Calculated properties

| compound | space group | case | experiment | functional | remark | result |
|---|---|---|---|---|---|---|
| CaF2-type nickel disilicide | - | - | - | RPBE | - | density of states within about 0.2 eV of the Fermi energy 0.303 states/eV per atom; avg. Fermi velocity vF 6.865 10⁵ m/s; GH 45.70 GPa; Young's modulus E in the Hill approximation 123.4 GPa; elastic stiffness constant C11 172.4 GPa; elastic stiffness constant C12 120.0 GPa |
| SnZnS2 | P4/mmm, no. 123 | - | - | PBE | - | mass density 5.357 g cm⁻³; mean NN distance 2.924 Å; a 4.768 Å; c-axis length 3.384 Å; mean distance d_avg of the 14 nearest atoms from the S site 3.117 Å |
| SrAl2SnO6 | R32, no. 155 | - | - | HSE06@PBE | - | computed minimum vertical band gap 2.093 eV |
| ordered WGe0.5Si1.5 | Cmmm, no. 65 | - | - | PBEsol | - | formation enthalpy -0.33 eV atom⁻¹ |
| LiBr (lithium bromide) | P63/mmc, no. 194 | - | LiBr (Fm-3m): static permittivity 13.23 (293 K) | PBE | - | total (electronic + ionic) dielectric constant 14.2 |
| ordered Ga0.5Al0.5N | P3m1, no. 156 | - | - | GW (G0W0@PBE) | - | computed minimum vertical band gap 4.296 eV |
| FeP (iron monophosphide) | F-43m, no. 216 | - | - | PBEsol | - | density of states within about 0.2 eV of the Fermi energy 0.664 states/eV per atom; avg. Fermi velocity vF 4.023 10⁵ m/s |
| BaPbTi2O6 | I4mm, no. 107 | - | - | rev-vdW-DF2+U | - | computed energy band gap 2.48 eV |
| WMoS3Se | P3m1, no. 156 | -3% [0001] uniaxial strain | - | GFN1-xTB (tight binding) | doubtful: it relaxed to a cell whose proportions differ from the given one's by over 8% | energy difference ΔE with respect to the unstrained lattice 5.195 meV atom⁻¹; axial stress under uniaxial loading (tensile positive) -3.392 GPa |
| Mg4CuGaO6 | P2/m, no. 10 | - | - | PBEsol | - | a 5.212 Å; lattice constant b 3.033 Å; c-axis length 7.306 Å; mass density 4.710 g cm⁻³; mean NN distance 2.002 Å; β (conventional cell) 94.76 deg |
| Ge3ZrO8 | P-4m2 | - | - | r2SCAN | - | atomic volume 10.3 Å3/atom |
| L12 NbZn3 | - | - | - | PBE+SOC | - | density of states within about 0.2 eV of the Fermi energy 0.359 states/eV per atom; avg. Fermi velocity vF 5.340 10⁵ m/s |
| perovskite gadolinium scandate | - | (001) in-plane biaxial strain of +3%, no out-of-plane cell relaxation | - | rigid-ion Morse (force field) | - | energy difference ΔE with respect to the unstrained lattice 24.37 meV atom⁻¹; direction-averaged in-plane stress σip (positive for tension) 9.436 GPa |
| Cd3S2Se | P2/m, no. 10 | - | - | PBEsol | - | density of states within about 0.4 eV of the Fermi energy 0.111 states/eV per atom |
| YLuSi2O7 | C2, no. 5 | - | - | r2SCAN | - | atomic volume 12.8 Å3/atom |
| RbVCl3 | P63/mmc | +0.75% biaxial strain in the (0001) plane | - | PBE | - | net magnetic moment μ 0.60 μB/atom |
| Ta3Sb2 | R-3m | - | - | r2SCAN | - | mass density 12.31 g cm⁻³; mean NN distance 2.866 Å; a 5.835 Å; c-axis length 21.58 Å; mean distance d_avg of the 11 nearest atoms from the Ta site 2.934 Å |
| ZrTa2Nb2N5 | R-3m | - | - | vdW-DF-cx | - | density of states within about 0.2 eV of the Fermi energy 0.424 states/eV per atom |
| epsilon-Ag3Sn | - | +0.8% [001] uniaxial strain | - | r2SCAN+rVV10 | - | density of states within about 0.2 eV of the Fermi energy 0.284 states/eV per atom |
| W3Ag | P2/m, no. 10 | +2% isotropic strain within the (010) plane | - | PBE | - | a 5.460 Å; lattice constant b 4.418 Å; c-axis length 5.719 Å; mass density 16.30 g cm⁻³; mean NN distance 2.717 Å; distance from tungsten to the closest atom in its first coordination shell 2.658 Å |
| La3TaO7 | Cmmm | -1% biaxial strain in the (001) plane | - | PBE | - | a 7.660 Å; lattice constant b 11.05 Å; c-axis length 3.992 Å; mass density 6.973 g cm⁻³; mean NN distance 2.166 Å; distance from tantalum to the closest atom in its first coordination shell 1.996 Å |
| LaScInN3 | Imm2, no. 44 | - | - | PET-OMAD-S (machine-learned potential) | doubtful: it relaxed to a cell whose proportions differ from the given one's by over 8% | atomic volume 14.9 Å3/atom |
| TiBr3 (titanium tribromide) | - | ultrathin sheet, uniaxially strained by -1.5% along a shortest lattice vector | - | PBE | - | WF 4.83 eV |
| Ru4Cu3Al3 | C2/m, no. 12 | - | - | r2SCAN | - | distance from aluminum to the closest atom in its first coordination shell 2.521 Å; maximum distance from Al to its first-shell neighbors 3.094 Å |
| CoAl2 | P-3m1, no. 164 | 2 GPa | - | r2SCAN | - | net magnetic moment μ 0.27 μB/atom |
| Cs5RbBr6 | P2/m, no. 10 | -0.8% [100] uniaxial strain | - | PBE | - | energy difference ΔE with respect to the unstrained lattice 0.166 meV atom⁻¹; axial stress under uniaxial loading (tensile positive) -0.138 GPa |
| ThFe4Al8 | I4/mmm | - | - | PET-OMat-S (machine-learned potential) | - | minimum optical phonon frequency ω_min at the Γ point (imaginary modes negative) 106.6 cm^-1 |
| PbFe2ZrO6 | R3, no. 146 | - | - | SevenNet-l3i5 (machine-learned potential) | without LO-TO splitting | top zone-centre optical mode 628 cm^-1 |
| ScInO3 | R3c | +1.5% biaxial strain in the (10-10) plane | - | PBEsol | - | atomic volume 12.4 Å3/atom |
| MoSSe | P-3m1, no. 164 | +4.5% [0001] uniaxial strain | - | PBE+D3(BJ) | - | energy difference ΔE with respect to the unstrained lattice 5.190 meV atom⁻¹; axial stress under uniaxial loading (tensile positive) 1.922 GPa |
| Sm2YCdZn4 | R-3m, no. 166 | under uniaxial strain of -3% in the [0001] direction, other dimensions fixed | - | LDA | - | mean NN distance 2.866 Å; distance from yttrium to the closest atom in its first coordination shell 2.923 Å; maximum distance from Y to its first-shell neighbors 2.988 Å |
| Ta3Ge | Pm-3n, no. 223 | keeping the V3Ge lattice | - | PBEsol | - | density of states within about 0.2 eV of the Fermi energy 0.898 states/eV per atom |